DFT results

Al<sub>2</sub>Se<sub>3</sub> (space group #156)
functional: vdW-DF
atomic volume: 25 Å³/atom
observed: Al2Se3 (Cc): volume 24.63 Å³/atom (diffraction)

half-Heusler TiIrSb, uniaxial [110] strain of -2.4%
functional: DFT-PBEsol
atomic volume: 19 Å³/atom

ordered CdS0.2Se0.2Te0.6 (space group Cm)
functional: vdW-DF-cx
atomic volume: 31 Å³/atom

Cu<sub>2</sub>CdHfSe<sub>2</sub>Te<sub>2</sub> (space group #42), -0.5% (001) biaxial strain
functional: DFT-PBEsol
atomic volume: 26 Å³/atom

GeSi5 (space group P3m1)
functional: PET-MAD-S 1.6 (machine-learned potential)
atomic volume: 21 Å³/atom

Ru<sub>3</sub>Pt (space group #221)
functional: MACE-MPA-0 (machine-learned potential)
atomic volume: 14 Å³/atom

Zr<sub>3</sub>Co (space group #63)
functional: PET-OMAD-S (machine-learned potential)
atomic volume: 19 Å³/atom
observed: volume 19.83 Å³/atom (diffraction)

Pb<sub>3</sub>MgSe<sub>2</sub>Te<sub>2</sub> (space group #160)
functional: DFT-PBEsol
atomic volume: 29 Å³/atom

Ti<sub>3</sub>MoIr<sub>2</sub> (space group #65)
functional: BLYP
atomic volume: 16 Å³/atom

AgAlS2 (space group P3m1)
functional: PET-OMat-S+D3(BJ) (machine-learned potential)
atomic volume: 18 Å³/atom
observed: volume 18.14 Å³/atom (diffraction)

Mg<sub>4</sub>SrEr (space group #119)
functional: PET-OMat-S (machine-learned potential)
atomic volume: 28 Å³/atom

K2MnCl4Br2 (space group I4/mmm)
functional: DFT-HSE06
atomic volume: 28 Å³/atom